Calculated properties

ilmenite NaNbO$_3$ was studied in GGA-PBEsol, where its atomic volume equals 12.7 Å³ per atom. Experimentally, it has a volume of 12.83 Å³/atom (diffraction).

Within PBE+D2, AlN [#194] is found to have a heat of formation of -0.94 eV atom⁻¹. In the lab, AlN (hexagonal, P63mc) shows a formation enthalpy of -318 kJ/mol (298.15 K).